Q: What does PET-OMat-S (machine-learned potential) give for Ba₂CPNI₂ in Cm, #8?
A: The bulk modulus is 21 GPa.

Task: estimate the SevenNet-0 (machine-learned potential) result for TaPdPtNi in P4/mmm (2 + 2 superlattice).
Answer: bulk modulus 210 GPa

Q: What does PET-OMAD-S (machine-learned potential) give for AlLaTe₂ in Pm, #6?
A: The bulk modulus is 48 GPa.

Task: estimate the r²SCAN result for AuAgKFrTe₂ in P3m1, #156 (1 + 1 superlattice).
Answer: bulk modulus 28 GPa

Task: estimate the PET-OMat-S (machine-learned potential) result for WMoRh2 in P4/mmm.
Answer: bulk modulus 270 GPa

Task: estimate the PET-OMat-S (machine-learned potential) result for rutile RuO₂.
Answer: bulk modulus 258 GPa
When it is measured, the bulk modulus is 270 GPa (single crystal, high-pressure single-crystal X-ray diffraction).

Task: estimate the MACE-MPA-0 (machine-learned potential) result for Rh3Ni in Pm-3m.
Answer: bulk modulus 254 GPa

Task: estimate the PET-OMat-S (machine-learned potential) result for CoWTiNb in P4mm, #99.
Answer: bulk modulus 184 GPa

Task: estimate the SevenNet-0 (machine-learned potential) result for cubic Laves phase Al₂La.
Answer: bulk modulus 66 GPa
When it is measured, the bulk modulus is 69 GPa.

Q: What does PET-OMat-S (machine-learned potential) give for AgAuNiRhMg₄ in R-3m, #166 (2 + 2 superlattice)?
A: The bulk modulus is 85 GPa.

Task: estimate the GGA-PBEsol result for BiGaInCoLa in Pmm2, #25 (2 + 2 superlattice).
Answer: bulk modulus 73 GPa

Task: estimate the PET-OMAD-S (machine-learned potential) result for Ti2Nb2C3 in C2/m.
Answer: bulk modulus 213 GPa

Task: estimate the SevenNet-0 (machine-learned potential) result for zinc-blende ScN.
Answer: bulk modulus 150 GPa
In experiments on ScN (Fm-3m), the bulk modulus is 221 GPa (powder, synchrotron XRD in a diamond anvil cell to 53.9 GPa).

Q: What does PET-MAD-S 1.6 (machine-learned potential) give for SnGaAu₂Ba₂ in P2₁/c, #14 (2 + 2 superlattice)?
A: The bulk modulus is 38 GPa.

Q: What does N12 give for BiInSe₂ in R-3m, #166?
A: The bulk modulus is 36 GPa.

Task: estimate the r²SCAN result for δ-SnAu.
Answer: bulk modulus 85 GPa